Computed values

In2TeS [R-3m], at 4 GPa
functional: PET-OMAD-S (machine-learned potential)
average volume per atom: 23.8 Å^3/atom

Cd₂HgSTe₂ [P3m1, #156]
functional: PBE
bulk modulus B_0: 38 GPa

Sn [Cmmm, #65]
functional: PBEsol
bulk modulus B_0: 54 GPa
measured: Sn (I41/amd): bulk modulus 58.2 GPa (cast)

KTi2TaO6 [P4mm]
functional: PBE
remark: not the ground state
average volume per atom: 14.3 Å^3/atom

CsTlCoO2 [Cccm]
functional: PBE+U
net spin moment: 0.00 Bohr magnetons per atom

SnSe [Cmcm], -1.5% uniaxial strain along [100]
functional: rVV10
remark: without LO-TO splitting
top zone-centre optical mode: 153 cm^-1

CdSnSb₂ [P3m1, #156], uniaxial strain ε = +3% along [0001]
functional: SevenNet-0 (machine-learned potential)
average volume per atom: 37.1 Å^3/atom

CdMnTe₂ [I4̄2d, #122]
functional: r2SCAN
remark: not the ground state
largest atomic spin magnetic moment: 4.413 μ_B

B2 PtAl
functional: PET-OMat-S (machine-learned potential)
VRH shear modulus G: 31.22 GPa
VRH Young's modulus: 88.60 GPa
relative total energy (P213 phase taken as zero): 112.0 meV per atom
isotropic Poisson ratio (VRH): 0.419

AlB2-type WB₂ [P6/mmm, #191]
functional: PET-OMAD-S (machine-learned potential)
remark: without LO-TO splitting
top zone-centre optical mode: 854 cm^-1

SnGeSeTe [P4mm, #99]
functional: r2SCAN
heat of formation: -0.21 eV per atom

TaW₂MoP₄ [Pmm2, #25], uniaxial strain ε = +3% along [100]
functional: SevenNet-0 (machine-learned potential)
average volume per atom: 15.0 Å^3/atom

NbAl₅ [P6₃22, #182], uniaxial strain ε = -0.8% along [0001]
functional: PET-MAD-S 1.6 (machine-learned potential)
average volume per atom: 15.9 Å^3/atom

Hf₂W₂C₃ [R3̄m, #166], +1.5% strain along the [0001] axis, no transverse cell relaxation
functional: r2SCAN
calculated band gap E_g: 0.00 eV

CdSnO₃ [Pca2₁, #29]
functional: vdW-DF2
remark: doubtful: so small a gap may close between the k-points
calculated band gap E_g: 0.04 eV
measured: CdSnO3 (Pnma): band gap 3.0 eV (powder)

Na₃SbO₄ [P4̄3n, #218], (111) biaxial strain, ε = -2%
functional: r2SCAN
cell length a: 6.170 Å
ρ: 3.607 g/cc
avg. NN distance r_NN: 2.048 Å
min. Sb–1NN distance: 1.891 Å
first-shell Sb bond distance (max.): 1.892 Å

GeSc₂Te₄ [R3m, #160]
functional: rVV10
ρ: 5.277 g/cc
avg. NN distance r_NN: 2.880 Å
cell length a: 4.140 Å
unit cell dimension c: 42.79 Å
mean Sc-site bond distance (CN = 6): 2.962 Å

CsCl-type NiAl, in the unit cell of RuAl
functional: SevenNet-0 (machine-learned potential)
VRH shear modulus G: 15.55 GPa
VRH Young's modulus: 44.05 GPa
C11: 91.28 GPa
C12: 86.15 GPa
C44: 40.36 GPa
isotropic Poisson ratio (VRH): 0.416
measured: unstrained NiAl (Pm-3m): Poisson's ratio 0.313 (polycrystal, 295 K); unstrained NiAl (B2, Pm-3m): shear modulus 71.5 GPa (298 K), Young's modulus 206 GPa, C11 211.5 GPa; unstrained NiAl (Pm-3m): C12 135.4 GPa (single crystal); unstrained NiAl (β2 (CsCl type), Pm-3m): C44 113 GPa (single crystal, 298 K)

Mg4N [Pm-3m]
functional: PBE+D2
calculated band gap E_g: 0.00 eV

GaScAl2O6 [Pmma], Pmma order with 67% unlike pairs
functional: AM05
calculated band gap E_g: 2.25 eV

Ge3Si2 [R3m]
functional: PBE
average volume per atom: 22.3 Å^3/atom

CoNiCu [P3m1, #156]
functional: r2SCAN
density of states within about 0.2 eV of the Fermi energy: 0.919 states/eV per atom
average electron speed at the Fermi level: 3.441 10⁵ m/s
DOS spin polarization near E_F: -69.40 %
largest atomic spin magnetic moment: 1.913 μ_B

GaSc₃O₆ [R3, #146], +2% biaxial strain in (0001), no Poisson relaxation
functional: HSE06
calculated E_g^dir: 5.947 eV

HfTiO4 [Pmn21]
functional: r2SCAN
remark: doubtful: it includes the strain energy of another functional's geometry
heat of formation: -3.58 eV per atom
measured: HfTiO4 (orthorhombic alpha-PbO2 type, disordered, Pbcn): formation enthalpy -2034 kJ/mol, or -3.513 eV/atom (powder, 298 K, oxide-melt solution calorimetry with tabulated oxide enthalpies)

Pb8S2Se5Te [Pm]
functional: rev-vdW-DF2
remark: doubtful: the gap is so narrow that the bands may be inverted
m_h* (harmonic average over directions): 0.128 m₀

HgPbS₂ [P4/mmm, #123]
functional: vdW-DF2
average volume per atom: 27.2 Å^3/atom

RuIrNi [I4mm]
functional: PET-OMat-S (machine-learned potential)
heat of formation: 0.05 eV per atom

WO₂ [P4₂/mnm, #136], in the unit cell of SnO₂
functional: PET-OMat-S (machine-learned potential)
remark: without LO-TO splitting
top zone-centre optical mode: 812 cm^-1

luzonite-type In₃GaAs₄ [P4̄3m, #215]
functional: PBE+D3
calculated band gap E_g: 0.00 eV
measured: In0.75Ga0.25As (alloy, F-43m): band gap 0.57 eV (12 K, band-to-band photoluminescence peak)

Hf₂Ti₃N₅ [C2/m, #12], (001) biaxial strain, ε = -2.4%
functional: PBEsol
remark: doubtful
E(ε) − E(0): 22.71 meV per atom

Ba₂Sc₄HfZrO₁₂ [Pm, #6], at 4 GPa
functional: MACE-MPA-0 (machine-learned potential)
average volume per atom: 12.7 Å^3/atom

TiO₂ [P6₂22, #180]
functional: optB88-vdW
average volume per atom: 19.9 Å^3/atom
measured: TiO2 (P42/mnm): volume 10.38 Å³/atom (diffraction)